Benchmark for YCuSb2 (P4/nmm)

Lattice constant a. Calculations give 4.268 Å with DFT (r2SCAN). In the lab it is 4.258 Å (polycrystal, X-ray powder diffraction refinement).

Lattice constant c. Calculations give 10.05 Å with DFT (r2SCAN). Experiment gives 9.893 Å (polycrystal, X-ray powder diffraction refinement).